First-principles data

According to r²SCAN, tetragonal Ru2Be (space group I4/mmm) has a heat of formation of -0.19 eV atom⁻¹.
As measured, LiAlO2 (P41212) has a formation enthalpy of -1190 kJ/mol, or -3.08 eV/atom (298 K, Kubaschewski's thermochemical tables). According to r²SCAN, LiAlO2 (space group P3m1) has a heat of formation of -2.91 eV atom⁻¹.
At the r²SCAN level, monoclinic PbZn(SCN)4 (space group C2) shows a heat of formation of 0.07 eV atom⁻¹.
At the r²SCAN+D4 level, Bi2ZnO3Cl2 (space group Pnma) shows a heat of formation of -1.43 eV atom⁻¹.
According to GGA-PBEsol, trigonal BaAcPt2Sb2 (space group P-3m1) has a heat of formation of -1.06 eV atom⁻¹.
At the r²SCAN level, tetragonal Pd4SiTe (space group P4/mmm) shows a heat of formation of -0.45 eV atom⁻¹.
At the r²SCAN+rVV10 level, trigonal MgZnGe2Te4 (space group P3m1) shows a heat of formation of -0.34 eV atom⁻¹.
According to r²SCAN, IrSbAs (space group P21/c) has a heat of formation of -0.42 eV atom⁻¹.
At the r²SCAN level, CsCl-type CuBe shows a heat of formation of -0.11 eV atom⁻¹.
According to r²SCAN, tetragonal AgInSiS4 (space group I-4) has a heat of formation of -0.66 eV atom⁻¹.
At the r²SCAN level, Y2Zr3O9 (space group P1) shows a heat of formation of -3.79 eV atom⁻¹.
According to r²SCAN, cubic UNpCo2 (space group P213) has a heat of formation of -0.05 eV atom⁻¹.
At the r²SCAN+D4 level, monoclinic RhSe3 (space group C2/m) shows a heat of formation of -0.33 eV atom⁻¹.
According to r²SCAN, triclinic Na2Ca2Br3Cl3 (space group P1) has a heat of formation of -2.29 eV atom⁻¹.
According to r²SCAN+rVV10, KSbBr2F2 (space group P2/c) has a heat of formation of -1.91 eV atom⁻¹.
According to r²SCAN+rVV10, tetragonal Li3AlP2 (space group P-4m2) has a heat of formation of -0.81 eV atom⁻¹.